baddeleyite-type NNbO(010) surface (P21/c), 5.0 Å slab; r2SCAN (remark: doubtful: it includes the strain energy of another functional's geometry); surface energy 2.96 J/m2
wurtzite AlN (P63mc), Ge substitutional on N, doped at 1 in 24, biaxially strained by +2.4% in the (0001) plane; PBEsol; substitution energy 7.59 eV
sinoite (N2OSi2); RPBE; computed band gap 5.23 eV
In2N5Sc2Y (C2/m); r2SCAN (remark: without LO-TO splitting); highest zone-center phonon 593 cm-1
Ga2InN3 (P3m1), neutral Ga-site vacancy (site 2 of 2), cell size N_atoms = 24; PBEsol; mean outward shift of the defect site's first shell of neighbours 0.239 Å; largest shift of a host atom 0.240 Å
CoGeNiSi(010) surface (Pmc21), 17.2 Å slab; LDA; surface energy 2.54 J/m2
Ru (Fm-3m), (001) surface, 3.8 Å film; LDA (remark: doubtful: it includes the strain energy of another functional's geometry); surface energy 3.43 J/m2
FeNiP (P-62m), neutral Fe antisite on the Ni site, cell size N_atoms = 27; PBEsol; density of states within about 0.4 eV of the Fermi level 0.683 states/eV per atom; spin polarisation near the Fermi level -56.19 %; net spin moment of the cell 12.6 μB; largest spin moment on one atom 1.557 μB
delafossite CuInO2(11-20) surface, 5.0 Å slab; LDA+U; ionization potential 5.23 eV
AsO6PbSb (P-31c); PBEsol; hole mass (harmonic mean over directions) 0.645 m_e
AlLa2O6Sc (R-3); PBE (remark: doubtful); electron effective mass 2.87 m_e
face-centered cubic Pd(111) surface, 8.9 Å slab; PBE; work function 5.19 eV [experiment: work function 5.55 eV ((111) face)]